Simulation summary

As measured, Sn2Ga2S5 (Pna21) has a volume of 23.33 Å³/atom (diffraction). At the rev-vdW-DF2 level, Sn2Ga2S5 (P-3m1) shows a volume of 21.1 Å³/atom.

According to PBE, ZnIn2SiO6 (P-6m2) has a volume of 12.1 Å³/atom.

According to PBE, CuAsF4 (Cmmm) has a volume of 14.2 Å³/atom.

At the PBEsol level, In4GaSc3N8 (P3m1) shows a volume of 14.5 Å³/atom.

According to PBE, InAl4P3As2 (R3m) (+2.4% isotropic strain within the (0001) plane) has a volume of 23.8 Å³/atom.

At the LDA level, TiSn3S2Se6 (P3m1) shows a volume of 23.2 Å³/atom.

At the PET-OMAD-S (machine-learned potential) level, FeTeS (P21/c) (-1% uniaxial deformation along [010]) shows a volume of 16.6 Å³/atom.

According to PBEsol, ScPb2SbO6 (P4/mmm) (P4/mmm ordered phase, 33% dissimilar pairs) has a volume of 13.3 Å³/atom.

According to MACE-MPA-0 (machine-learned potential), Zr5C2P3 (R-3m) has a volume of 16.0 Å³/atom.

At the PBE level, Cs2PbO3 (Cmcm) shows a volume of 23.7 Å³/atom.

Measurements on Cd (P63/mmc) find a volume of 21.59 Å³/atom (diffraction). According to RPBE, hcp Cd (P63/mmc) has a volume of 24.2 Å³/atom.

Experiment gives unstrained Sc2O3 (Ia-3) a volume of 11.80 Å³/atom (diffraction). At the rev-vdW-DF2 level, Sc2O3 (R-3c) (-3% uniaxial deformation along [1-100]) shows a volume of 11.6 Å³/atom.

Experimentally, unstrained AlCl3 (C2/m) has a volume of 22.09 Å³/atom (diffraction). According to MACE-MPA-0+D3(BJ) (machine-learned potential), AlCl3 (C2/m) (+0.75% isotropic strain within the (001) plane) has a volume of 23.2 Å³/atom.

At the PET-MAD-S 1.6 (machine-learned potential) level, Ga2AlP2Sb (I-4m2) shows a volume of 23.0 Å³/atom.

At the PBE level, ZrGe3O8 (P2/c) (P2/c order with 25% unlike pairs) shows a volume of 12.0 Å³/atom.

In the lab, Cu (Fm-3m) shows a volume of 11.79 Å³/atom (293 K, diffraction). According to r2SCAN, face-centered cubic Cu has a volume of 11.5 Å³/atom.

At the SevenNet-0 (machine-learned potential) level, MgLa2O4 (I4/mmm) (+1.6% uniaxial deformation along [110]) shows a volume of 13.9 Å³/atom.

According to GFN1-xTB (tight binding), B5N2P3 (Imm2) (+3% biaxial strain in the (010) plane) has a volume of 9.8 Å³/atom.

At the LDA level, ZnMnTe2 (Pmmm) (+2.25% biaxial strain in the (010) plane) shows a volume of 22.2 Å³/atom.

When unstrained SiO2 (P3121) is measured, the volume is 12.62 Å³/atom (diffraction). According to PET-MAD-S 1.6 (machine-learned potential), alpha-quartz SiO2 (P3221) (+1% biaxial strain in the (0001) plane) has a volume of 12.9 Å³/atom.

Experimentally, unstrained K3NaCr2O8 (P-3m1) has a volume of 15.96 Å³/atom (diffraction). At the SevenNet-0 (machine-learned potential) level, glaserite-type K3NaCr2O8 (+1% uniaxial deformation along [0001]) shows a volume of 16.9 Å³/atom.

At the PET-OMat-S (machine-learned potential) level, In2Ga2Sb3P (R3m) (+2% isotropic strain within the (0001) plane) shows a volume of 31.9 Å³/atom.

In the lab, unstrained Co2B (I4/mcm) shows a volume of 8.85 Å³/atom (diffraction). At the LDA level, Co2B (I4/mcm) (+1% isotropic strain within the (001) plane) shows a volume of 8.2 Å³/atom.

According to r2SCAN+SOC, Sr2ZrSnO6 (Fm-3m) has a volume of 13.8 Å³/atom.